Task: estimate the PBE0 result for Ca4Pd3RhF16 (space group P-1, No. 2).
Answer: average volume per atom 14.2 Å3/atom

Q: What does r²SCAN+rVV10 give for PbPaTe (space group I4/mmm, No. 139)?
A: The average volume per atom is 28.9 Å3/atom.

Task: estimate the r2SCAN result for LaScHfO5 (space group Pnnm).
Answer: average volume per atom 12.6 Å3/atom

Q: What does r2SCAN give for Pa3C4 (space group I-43d, No. 220)?
A: The average volume per atom is 14.8 Å3/atom.

Q: What does r2SCAN give for Sc2Mn3Co (space group P6_3/mmc, No. 194) (non-spin-polarized)?
A: The average volume per atom is 13.4 Å3/atom.

Task: estimate the r²SCAN+U result for MgCo2MnO4 (space group Pm, No. 6).
Answer: average volume per atom 12.3 Å3/atom

Task: estimate the r²SCAN+rVV10 result for Y2Co2Se5 (space group P-4m2, No. 115).
Answer: average volume per atom 23.3 Å3/atom

Task: estimate the r²SCAN+rVV10 result for LaAlAs2 (space group P2_1/c, No. 14).
Answer: average volume per atom 26.5 Å3/atom

Q: What does r2SCAN give for Mg3NbO5 (space group C2/m, No. 12)?
A: The average volume per atom is 10.8 Å3/atom.

Task: estimate the r2SCAN result for MoAgSi2 (space group P4/nmm, No. 129).
Answer: average volume per atom 14.4 Å3/atom

Q: What does r²SCAN+U+rVV10 give for V2O5 (space group Pnma, No. 62)?
A: The average volume per atom is 12.2 Å3/atom.
When V2O5 (Pmmn) is measured, the volume is 12.91 Å³/atom (diffraction).

Task: estimate the r2SCAN result for Ag4RuO5 (space group P-1, No. 2).
Answer: average volume per atom 14.4 Å3/atom